{"formula": "HgZn₂PdO₄", "sg": "P2/m", "xc": "r2SCAN", "volume [Å³ per atom]": 16}
{"formula": "FeRh₃Be₁₆Al₄", "sg": "P-43m", "xc": "r2SCAN", "volume [Å³ per atom]": 9}
{"formula": "wurtzite GeSi", "sg": "P6₃mc", "xc": "HSE06", "volume [Å³ per atom]": 21}
{"formula": "lithium zinc vanadate", "sg": "R-3", "xc": "r²SCAN+U", "volume [Å³ per atom]": 13}
{"formula": "RhGe", "sg": "Cmcm", "xc": "r2SCAN", "volume [Å³ per atom]": 16, "lab value": "RhGe (Pnma): volume = 15.01 Å³/atom (diffraction)"}
{"formula": "lead(II) metavanadate", "sg": "C2/m", "xc": "r²SCANh", "volume [Å³ per atom]": 15}
{"formula": "Ba₄Au₂Sn₂₁", "sg": "Fmm2", "xc": "r2SCAN", "volume [Å³ per atom]": 33}
{"formula": "RhPtSb", "sg": "Pnma", "xc": "r²SCAN+rVV10", "volume [Å³ per atom]": 17}
{"formula": "Li₂Zr₇S₉", "sg": "P3m1", "xc": "PBEsol", "volume [Å³ per atom]": 17}
{"formula": "Na₄CdP₂", "sg": "P2₁/m", "xc": "r²SCAN+rVV10", "volume [Å³ per atom]": 22}
{"formula": "CsScO₂", "sg": "Cmce", "xc": "r²SCAN+rVV10", "volume [Å³ per atom]": 22}
{"formula": "RbNaMo₂O₄", "sg": "R-3m", "xc": "r²SCAN+U", "volume [Å³ per atom]": 13}
{"formula": "W3Mo2Te6S4", "sg": "P1", "xc": "r2SCAN", "volume [Å³ per atom]": 24}
{"formula": "GeSi₂H₄", "sg": "P2₁/c", "xc": "r2SCAN", "volume [Å³ per atom]": 17}
{"formula": "AlCrF₆", "sg": "R-3", "xc": "r²SCAN+U", "volume [Å³ per atom]": 11}
{"formula": "BaSnIr₂O₆", "sg": "C2/m", "xc": "r2SCAN", "volume [Å³ per atom]": 16}
{"formula": "Ag₃ZrTeI₅", "sg": "Cm", "xc": "r²SCAN+rVV10", "volume [Å³ per atom]": 34}
{"formula": "Mg4Cd3ZnTe8", "sg": "P-4", "xc": "r²SCAN+rVV10", "volume [Å³ per atom]": 33}
{"formula": "TlCu₂AsS₄", "sg": "Ama2", "xc": "HSE06", "volume [Å³ per atom]": 23}
{"formula": "WMo₂B₃", "sg": "Cmcm", "xc": "r²SCAN+D4", "volume [Å³ per atom]": 10}
{"formula": "Mg₂Ga", "sg": "Pnnm", "xc": "r2SCAN", "volume [Å³ per atom]": 20, "lab value": "Mg2Ga (P-62c): volume = 20.15 Å³/atom (diffraction)"}
{"formula": "Ba₄BiZr₂SbO₁₂", "sg": "R3", "xc": "r2SCAN", "volume [Å³ per atom]": 15}
{"formula": "Au₂InAlTe₄", "sg": "I222", "xc": "r2SCAN", "volume [Å³ per atom]": 32}
{"formula": "MgGeS₂", "sg": "P-3m1", "xc": "HSE06+D3", "volume [Å³ per atom]": 18}
{"formula": "Be4GeTe5", "sg": "P3m1", "xc": "r²SCAN+rVV10", "volume [Å³ per atom]": 24}
{"formula": "K2SrV4O12", "sg": "P4/nbm", "xc": "r2SCAN", "volume [Å³ per atom]": 17, "lab value": "volume = 16.75 Å³/atom (diffraction)"}
{"formula": "ZrNb3Ge2", "sg": "I4mm", "xc": "PBEsol", "volume [Å³ per atom]": 17}
{"formula": "BaRh₂B₂", "sg": "I4/mmm", "xc": "r2SCAN", "volume [Å³ per atom]": 17, "lab value": "volume = 17.24 Å³/atom (diffraction)"}
{"formula": "Be₂(BO₃)(OH)·H₂O", "sg": "P1", "xc": "r2SCAN", "volume [Å³ per atom]": 8}
{"formula": "LiPd₃H₄", "sg": "Cccm", "xc": "r2SCAN", "volume [Å³ per atom]": 8}
{"formula": "CaSiTeO₆", "sg": "P2₁/c", "xc": "r2SCAN", "volume [Å³ per atom]": 12}
{"formula": "MnFe₂Rh₃", "sg": "P-3m1", "xc": "r2SCAN", "volume [Å³ per atom]": 14}